Simulation summary

Al1 Ga2 In1 O6 (Cm, No. 8), at 9 GPa / MACE-MPA-0+D3(BJ) (machine-learned potential) / volume per atom: 10.1 Å³/atom
Al8O8TeSe3 (C2/m), at 2.5 GPa / PBEsol / volume per atom: 15.0 Å³/atom
TaNiSi (F-43m) / PBE / volume per atom: 15.2 Å³/atom
O4 Si1 Ti1 (Fmmm, No. 69) / rigid-ion Morse (force field) / volume per atom: 20.8 Å³/atom
O8 Si1 Ti3 (C2/m, No. 12) / PBEsol / volume per atom: 9.7 Å³/atom
Al1 La2 O6 Ru1 (P4/mmm, No. 123), at 3 GPa / PET-OMat-S (machine-learned potential) / volume per atom: 11.6 Å³/atom
Ta1 W1 (Imma, No. 74) / EAM (force field) / volume per atom: 16.8 Å³/atom
B2 TiRu (Pm-3m, No. 221), +2.4% biaxial strain in the (111) plane / PBE / volume per atom: 15.0 Å³/atom [lab value: unstrained TiRu (Pm-3m): volume 14.42 Å³/atom (diffraction)]
F9 Fe2 Sr2 (P2_1, No. 4) / PBE+U / volume per atom: 14.7 Å³/atom
CdHgSeTe (Pmm2) / PBE / volume per atom: 33.4 Å³/atom
Ga2 N1 P1 (P-4m2, No. 115), at 4 GPa / MACE-MPA-0 (machine-learned potential) / volume per atom: 15.3 Å³/atom
K2NiF4-type La2NiO4 / MACE-MPA-0 (machine-learned potential) / volume per atom: 15.0 Å³/atom [lab value: volume 13.52 Å³/atom (diffraction)]
FeSi-type CoSi, +1.6% biaxial strain in the (111) plane / GFN1-xTB (tight binding) / volume per atom: 11.7 Å³/atom
MgZnO2 (P3m1), +1.5% biaxial strain in the (0001) plane / PBE / volume per atom: 12.4 Å³/atom
ScAlN2 (R-3m) / PBE / volume per atom: 10.0 Å³/atom
Ge3 Ni4 Si1 (Pmn2_1, No. 31), -3% uniaxial strain along [001] / LDA / volume per atom: 12.2 Å³/atom